DFT results

PBEsol+D3(BJ) run on tetragonal CTe2 in P42/mnm, no. 136, P = 0.5 GPa finished: mean atomic volume = 27 Å³/atom
r2SCAN meta-GGA run on monoclinic Zr4AlIn in Pm, no. 6 finished: mean atomic volume = 21 Å³/atom
HSE06 hybrid DFT run on monoclinic Ti2V4MoWSi4 in Cm, no. 8 finished: mean atomic volume = 14 Å³/atom
GGA-PBEsol run on orthorhombic Ba5SrTi4O14 in Amm2, no. 38, uniaxial [001] strain of +0.5% finished: mean atomic volume = 14 Å³/atom
GGA-PBEsol run on La2Ni4Al3Si in P-4m2 finished: mean atomic volume = 17 Å³/atom
PET-OMat-S (machine-learned potential) run on rhombohedral La2PAs in R-3m, no. 166 finished: mean atomic volume = 29 Å³/atom
HSE06 hybrid DFT run on tetragonal La2Cr2CSi2 in I4/mmm, no. 139, P = 6 GPa finished: mean atomic volume = 17 Å³/atom
DFT-LDA run on MgCd3TeSe3 in R3m finished: mean atomic volume = 28 Å³/atom
CHGNet 0.3.0 (machine-learned potential) run on tetragonal CaC4O4 in I41/amd, no. 141, uniaxial [100] strain of -1.6% finished: mean atomic volume = 14 Å³/atom
GGA-PBEsol run on CrZn in P4/nmm finished: mean atomic volume = 12 Å³/atom
MACE-MPA-0 (machine-learned potential) run on alpha-PbO2 in Pbcn, no. 60, uniaxial [100] strain of -0.8% finished: mean atomic volume = 14 Å³/atom; vs measured: unstrained PbO2 (Pbcn): volume 13.49 Å³/atom (diffraction)
PET-OMat-S (machine-learned potential) run on rutile SnO2 in P42/mnm, no. 136 finished: mean atomic volume = 13 Å³/atom; vs measured: volume 11.91 Å³/atom (diffraction)